TaP (tantalum phosphide) [P-6m2], (11-20) surface plane, 11.5 Å thin film | r2SCAN meta-GGA (remark: doubtful: it includes the strain energy of another functional's geometry) | surface energy: 2.72 J/m²
AuCoSi4 (11-20) surface [R-3m], 7.8 Å thin film | DFT-LDA (remark: doubtful: it includes the strain energy of another functional's geometry) | surface energy: 1.35 J/m²
β-Ga2Se3 [Cc], (010) surface, 17.5 Å film | HSE06@PBE | theoretical band gap E_g: 2.14 eV; vs experiment: bulk Ga2Se3 (Cc): band gap = 2.28 eV (optical absorption edge)
L11 PtPd [R-3m], neutral Pt vacancy, 32-atom cell, Pd-rich | DFT (PBEsol) | defect formation enthalpy ΔH_f: 1.51 eV
cubic perovskite NbBaO3, neutral missing Nb atom (v_Nb), 40-atom supercell | DFT (PBEsol) | average displacement of first-nearest-neighbor atoms away from the defect site: 0.153 Å | largest atomic shift in the host crystal: 0.174 Å
Zn6S5Se [P3m1], Br replacing S (Br_S) (site 5 of 5), 1 out of 20 | r2SCAN meta-GGA | substitution energy: 2.30 eV
SnGeSTe [R3m] | DFT (PBEsol) | VRH shear modulus G: 29.66 GPa | modulus of elasticity (Hill average): 73.14 GPa | c11: 98.28 GPa | c12: 26.25 GPa | c13: 30.21 GPa
Cu3Ba2YO7 [Pmmm], neutral missing Cu atom (v_Cu) (site 1 of 2), 26-atom supercell | DFT (PBE) | average displacement of first-nearest-neighbor atoms away from the defect site: 0.108 Å | largest atomic shift in the host crystal: 0.271 Å
CuO (cupric oxide) [P4_2/mmc] | DFT (PBEsol) | average DOS within approximately ±0.4 eV of the Fermi level: 0.568 states/eV per atom
Bi2O2S (bismuth oxysulfide) [I4/mmm], (101) surface plane, 3.6 Å thin film | DFT (PBEsol) | valence band maximum below the vacuum level: 5.21 eV
Al10CoMo [R-3] | DFT-LDA | cell parameter a: 4.852 Å | unit-cell parameter c: 25.65 Å
δ-tungsten mononitride | DFT (PBEsol) | cell parameter a: 2.843 Å | unit-cell parameter c: 2.875 Å | ρ_calc: 16.32 g/cm^3 | average distance from each atom to its closest neighbor: 2.182 Å | shortest interatomic distance d_min: 2.182 Å; vs experiment: a = 2.893, c = 2.826 Å (delta, hexagonal), density = 15940 kg/m³ (hexagonal)